formula; space group; system; expt.; method; remark; result
UAu2Sn; R-3m; +1.5% [1-100] uniaxial strain; -; PBEsol; -; magnetic moment per atom 0.00 μ_B/atom
BiCrBr6; C2; -; -; MGGAC; -; magnetic moment per atom 0.38 μ_B/atom
ordered Hg0.25Zn0.75S; P3m1; (0001) in-plane biaxial strain of +2%; -; r2SCAN; -; "a-axis length 3.960 Å; c-axis length 12.72 Å; D_calc 5.047 g/cm^3; average distance from each atom to its closest neighbor 2.363 Å; distance from sulfur to the closest atom in its first coordination shell 2.321 Å; longest S bond length in the first coordination shell 2.532 Å"
MnCu14Al; P4/mmm; -; -; PBEsol; -; magnetic moment per atom 0.26 μ_B/atom
Nb4Co3Ni3Cu2; Pm; -; -; r2SCAN; -; "distance from niobium to the closest atom in its first coordination shell 2.702 Å; longest Nb bond length in the first coordination shell 2.967 Å"
YRu3B2; P6/mmm; -; volume = 13.13 Å³/atom (diffraction); r2SCAN; -; volume per atom 13.1 A^3/atom
Sr2Ti2P2OF2; I4/mmm; -; -; SevenNet-0 (machine-learned potential); -; "elastic stiffness c44 39.52 GPa; Poisson's ratio (Hill) 0.298; polycrystalline longitudinal sound velocity 5.642 km s⁻¹; shear sound speed (polycrystalline) 3.024 km s⁻¹; Debye temperature (elastic) 395.0 K"
Pb2Hg2S3Te; Pmmm; in the Cd2Hg2S3Te lattice; -; LDA; -; DOS within ~0.2 eV of EF 0.254 states/eV per atom
cubic perovskite KMnCl3; -; (111) in-plane biaxial strain of -1%; -; r²SCAN+rVV10; doubtful; me* 2.77 m_0
C5FeO5; C2/c; at 6 GPa; -; r²SCAN+D3(BJ); -; calculated energy gap 3.67 eV
Co2AgCu; P4mm; -; -; RPA@PBEsol; doubtful: it includes the strain energy of another functional's geometry; formation energy from the elements 0.19 eV per atom
L21 Co2MnGa; -; (001) in-plane biaxial strain of +2.4%; -; PBEsol; -; "D_calc 8.829 g/cm^3; average distance from each atom to its closest neighbor 2.457 Å; distance from manganese to the closest atom in its first coordination shell 2.457 Å; longest Mn bond length in the first coordination shell 2.457 Å; out-of-plane strain normal to (001) -2.823 %"